DFT results

We ran DFT (LDA) on AlGaP<sub>2</sub> in R-3m, No. 166 (biaxially strained by +1% in the (0001) plane) and found that its energy relative to the unstrained structure is 2.264 meV per atom and its average in-plane stress (tensile positive) is 1.807 GPa.

We ran AM05 on theta-Ni<sub>2</sub>Si in P6<sub>3</sub>/mmc, No. 194 and found that its mean atomic volume is 10.6 Å^3/atom. In the lab, it shows a volume of 10.51 Å³/atom (diffraction).

When MgGeN<sub>2</sub> in P3m1, No. 156 (under uniaxial strain of -3% in the [0001] direction) is calculated with AM05, the energy relative to the unstrained structure is 8.701 meV per atom and the uniaxial stress σ (positive in tension) is -7.465 GPa.

We ran HISS on Pb<sub>4</sub>CGe<sub>3</sub> in P3m1, No. 156 and found that its mean atomic volume is 27.2 Å^3/atom.

When AuTaTi<sub>2</sub> in Ama2, No. 40 is calculated with PET-OMAD-S (machine-learned potential) (remark: without LO-TO splitting), the highest Γ-point phonon frequency is 305 cm-1.

We ran DFT-HSE06 on epsilon-TiO (biaxially strained by -2.4% in the (10-10) plane) and found that its lowest zone-center optical phonon frequency (negative if imaginary) is 268.8 cm-1.

When HgAg<sub>2</sub>SiSSe<sub>3</sub> in Cm, No. 8 is calculated with PET-MAD-S 1.6 (machine-learned potential), the bulk modulus B<sub>0</sub> is 46 GPa.

We ran DFT (LDA) on AlV<sub>3</sub> in P4/mmm, No. 123 (biaxially strained by -0.8% in the (100) plane) and found that its electronic density of states near the Fermi level (within about 0.2 eV) is 0.773 states/eV per atom and its average Fermi velocity is 2.676 10⁵ m/s.

We ran DFT-r2SCAN on AgKTe in P-62m, No. 189 and found that its computed bandgap energy is 0.00 eV.

We ran LDA+SOC on TaAg<sub>3</sub>S<sub>3</sub>Te in R3m, No. 160 and found that its computed E<sub>g</sub>^dir is 1.997 eV.

We ran DFT (LDA) on VNa<sub>3</sub>H<sub>6</sub> in R-3, No. 148 and found that its magnetic moment per atom is 0.20 Bohr magnetons per atom.

We ran MACE-MPA-0+D3(BJ) (machine-learned potential) on O3-NiO<sub>2</sub> and found that its mean atomic volume is 10.3 Å^3/atom.

When RbCs<sub>3</sub>Se<sub>2</sub> in P-4m2, No. 115 is calculated with optPBE-vdW, the computed E<sub>g</sub>^dir is 1.613 eV.

When CdMgY<sub>2</sub>Cs<sub>2</sub>Se<sub>6</sub> in Amm2, No. 38 is calculated with DFT-HSE06, the computed bandgap energy is 3.32 eV.

When γ-Ni<sub>2</sub>SiO<sub>4</sub> (biaxially strained by -1.6% in the (110) plane) is calculated with DFT-PBEsol, the magnetic moment per atom is 0.57 Bohr magnetons per atom.

We ran OFR2 on Pt<sub>3</sub>BaSi<sub>2</sub> in P6/mmm, No. 191 and found that its mean atomic volume is 18.3 Å^3/atom.